When Na3Pb2 (C2/m) (+1.5% shear strain between [001] and [010]) is calculated with LDA, the computed band gap Eg is 0.0 eV.
We ran PET-OMat-S (machine-learned potential) on tetragonal Fe4Pt (I4/mmm) and found that its stiffness matrix element C44 is 97.94 GPa, its Poisson's ratio (Hill) is 0.341, its longitudinal sound speed in the polycrystalline material is 4.760 km s⁻¹, its polycrystalline shear wave velocity is 2.336 km s⁻¹ and its θD from elastic constants is 335.1 K.
When L10 AgSbTe2 is calculated with r2SCAN, the unit-cell parameter a is 4.297 Å, the lattice constant c is 6.108 Å, the crystallographic density Dx is 7.137 g cm⁻³, the avg. NN distance rNN is 3.039 Å and the shortest interatomic distance involving Ag is 3.039 Å. Measurements on AgSbTe2 (P4/mmm) find a = 4.29, c = 6.067 Å (293 K, diffraction). Measurements on AgSbTe2 (Fm-3m) find a density of 7.12 g/cm³ (composition may be Ag19Sb29Te52).
We ran LDA on triclinic InN4Sc2Y (P1) and found that its hole eff. mass (directional harmonic avg.) is 0.370 m0.
We ran r2SCAN on PbSrNb2O6 (P4/mmm) (+1.2% biaxial strain in the (001) plane) and found that its strain perpendicular to the (001) plane is -0.807 %.
We ran PBEsol on cubic Al3GaP4 (P-43m) (+0.75% uniaxial strain along [001]) and found that its crystallographic density Dx is 2.789 g cm⁻³, its avg. NN distance rNN is 2.367 Å, its d_min(Al–first shell) is 2.368 Å, its maximum first-shell bond length around aluminum is 2.368 Å and its avg. transverse strain εT is -0.248 %.
We ran GFN1-xTB (tight binding) on an ultrathin sheet of MoS2Se2W (-0.8% biaxial strain in its plane) and found that its computed band gap Eg is 1.9 eV.
We ran SevenNet-0 (machine-learned potential) on orthorhombic Hg2SSeTe2Zn2 (Pmm2) (remark: without LO-TO splitting) and found that its highest-frequency Γ mode without LO–TO splitting is 217 cm^-1.